Q: What does DFT (r2SCAN) give for scheelite-type BaMoO4 [I4_1/a, No. 88]?
A: The self-trapping energy of the hole polaron is 0.71 eV and the self-trapped hole level depth is 2.15 eV.

Task: estimate the r2SCAN+rVV10 result for Ta2NbCl7 [I4/m, No. 87].
Answer: D_calc 5.26 g/cm³, energy relative to the most stable decomposition products 76 meV atom⁻¹ and cohesive energy 4.76 eV/atom

Q: What does DFT (r2SCAN) give for ThP2 [P2_1/m, No. 11]?
A: The D_calc is 7.29 g/cm³, the energy relative to the most stable decomposition products is 36 meV atom⁻¹, the cohesive energy is 5.47 eV/atom and the electronic DOS g(E_F) is 0.19 per eV per atom.

Q: What does DFT (PBE) give for the CrB-type HfPt(001) surface?
A: The work function is 4.1 eV.

Task: estimate the RPBE result for Rh-covered Ir(111).
Answer: d-band centre (ε_d) -1.81 eV, min. ΔE_ex with the 2nd layer 0.09 eV and vertical distance of OH above the scaling line 0.01 eV

Task: estimate the VASP (PBEsol with hybrid band edges) result for 50% WSe2-alloyed WS2 grown at T = 600 °C and anion share 0.7 with doping levels of 10^18 cm⁻³ (P) and 10^19.1 cm⁻³ (F).
Answer: log10 of the p-type carrier density in 1/cm³ 16.99 and chemical potential excess over saturation 1.40 eV

Task: estimate the DFT (r2SCAN) result for GaO(OH) [P2_1/c, No. 14].
Answer: E_b (hydrogenic acceptor) 134.21 meV, a_B* of a hydrogen-like acceptor 2.5 angstrom, ionisation energy of a hydrogen-like donor 10.97 meV, hydrogenic donor radius 29.5 angstrom and static dielectric constant for point-charge screening 22.7

Task: estimate the DFT (r2SCAN) result for Na2ErI4F [Immm].
Answer: average volume per atom 37 Å^3/atom

Q: What does DFT (r2SCAN) give for Li2CaGeO4 [I-42m, No. 121]?
A: The net spin moment is 0.0 μ_B/atom.

Q: What does DFT (r2SCAN) give for LuOF [F-43m, No. 216]?
A: The net spin moment is 0.0 μ_B/atom.

Q: What does our DFT code (r2SCAN) give for the 4H polytype of SiC containing 10^20.15 Al dopant atoms/cm³ after 2200 °C growth in a 10^−1 bar hydrogen ambient with anion share 1 followed by annealing at 1200 °C (remark: hydrogen from H2 or its compound with the anion, whichever gives it the lower chemical potential)?
A: The log10 of the p-type carrier density in 1/cm³ is 19.66, the log10 of the compensating charge density in cm⁻³ is 15.57 and the chemical potential excess over saturation is -0.535 eV.

Task: estimate the DFT (r2SCAN) result for LaBi3O6 [P2/c, No. 13].
Answer: average volume per atom 19 Å^3/atom

Task: estimate the DFT (r2SCAN) result for Si: silicon with 2 Cu and 1 Si added, structure a84162.
Answer: ΔE vs. initial structure -1.16 eV

Q: What does DFT (r2SCAN) give for the Pd9P(13-1) surface [Cm, No. 8]?
A: The E_surf is 1.4 J m-2.

Q: What does r2SCAN+rVV10 give for anti-Ruddlesden-Popper Na4OI2?
A: The average volume per atom is 24 Å^3/atom.
Experimentally, it has a volume of 24.67 Å³/atom (diffraction).

Q: What does DFT (r2SCAN) give for the La3Ni2IrAl3(10-10) surface [P-62m, No. 189] (spin-paired calculation)?
A: The work function is 2.5 eV.

Q: What does DFT (r2SCAN) give for Zr2TlPbN [P3m1, No. 156]?
A: The E_f is -0.8 eV/atom.

Task: estimate the DFT (r2SCAN) result for YBiO2Cl2 [P4mm, No. 99].
Answer: D_calc 6.24 g/cm³, energy relative to the most stable decomposition products 14 meV atom⁻¹ and cohesive energy 4.87 eV/atom

Task: estimate the r2SCAN+rVV10 result for Ba2SrPt [P3m1, No. 156].
Answer: net spin moment 0.0 μ_B/atom

Q: What does r2SCAN+rVV10 give for alpha-ThC2 [C2/c, No. 15]?
A: The net spin moment is 0.0 μ_B/atom.

Task: estimate the r2SCAN+U ΔSCF result for KLiSiF6 [F-43m, No. 216].
Answer: Stokes shift ΔS of Eu²⁺ 0.44 eV and energy separation from the Eu²⁺ 5d level up to the CBM 1.06 eV

Task: estimate the DFT (r2SCAN) result for K3VO4·2H2O [I-42d, No. 122].
Answer: net spin moment 0.0 μ_B/atom

Q: What does DFT (PBE) give for CsPt2Sn2 [I4/mmm, No. 139]?
A: The average volume per atom is 31 Å^3/atom.

Task: estimate the DFT (PBE) result for the SrNb2CN2(01-12) surface [P-3m1, No. 164].
Answer: work function 2.3 eV